Calculated properties

Bi5SbTe6 [P3m1, no. 156]
functional: PET-MAD-S 1.6+D3(BJ) (machine-learned potential)
bulk modulus: 31 GPa

Mo5Ag2 [Fmmm, no. 69]
functional: EAM (force field)
bulk modulus: 188 GPa

RbMgScN2 [P-4m2, no. 115]
functional: MACE-MPA-0 (machine-learned potential)
bulk modulus: 47 GPa

gamma-InSe
functional: DFT-LDA
bulk modulus: 29 GPa
measured: bulk modulus 34.6 GPa (the Reuss average, a lower bound, from the elastic constants)

rhombohedral AlF3
functional: r²SCAN
bulk modulus: 48 GPa
measured: bulk modulus 53.06 GPa (powder, 295 K, diamond-anvil X-ray diffraction)

PtAs2 [C2/c, no. 15]
functional: DFT-LDA
bulk modulus: 110 GPa
measured: PtAs2 (cubic pyrite, Pa-3): bulk modulus 224 GPa (powder, synchrotron X-ray diffraction in diamond anvil cell)

LiAsO3 [R-3c, no. 167]
functional: DFT-LDA
bulk modulus: 59 GPa

InAlO3 [R3m, no. 160]
functional: SevenNet-l3i5+D3(BJ) (machine-learned potential)
bulk modulus: 185 GPa